DFT results

zinc-blende CdTe [F-43m], (110) surface, 9.4 Å film; r²SCAN+D4; ionization energy 5.55 eV; vs measured: ionisation energy 5.78 eV ((110) face)
hexagonal GaNbC2 [P6_3mc, #186], neutral Ga-site vacancy, 32 atoms per supercell, pure elements as reference; SevenNet-l3i5 (machine-learned potential); formation energy 3.60 eV
TaMoN2 [P-3m1], (10-10) surface, 10.0 Å film; PBE; surface energy γ 1.95 J/m^2
Ge2SnSiO8 [P1], neutral O vacancy (site 2 of 8), 36-atom cell, from the pure elements; PBEsol; formation energy 2.97 eV
monoclinic CaPbF4 [P2_1/m, #11]; PET-MAD-S 1.6 (machine-learned potential); B_0 53 GPa
Hg6Se5Te [P3m1], neutral Hg vacancy (site 5 of 6), 36-atom cell; PBE+D3(BJ) (remark: doubtful); total magnetization of the cell 0.000 μ_B
monoclinic ordered Ga0.2Al0.8P [Cm, #8], Si dopant on a P site (site 3 of 5), 1-in-15 replacement; PBEsol; substitutional energy 2.40 eV
rhombohedral AuInTe2 [R3m, #160], Cd dopant on an Au site, 1-in-7 replacement; PBEsol; substitutional energy -0.19 eV
WMoS2Se2 [Pm], sheet, 1 layer; rev-vdW-DF2; energy of cleavage 0.38 J/m^2
tetragonal ScAg2(001) surface [I4/mmm, #139], film thickness 13.5 Å; PBEsol; calculated VBM–CBM gap 0.00 eV
LaPt5 [P6/mmm], neutral B interstitial, 36-atom cell, La-rich; PBEsol (remark: doubtful); formation energy 1.40 eV
ZrCoNiSi2 [I-4m2]; PBEsol; net magnetization 0.11 Bohr magnetons per atom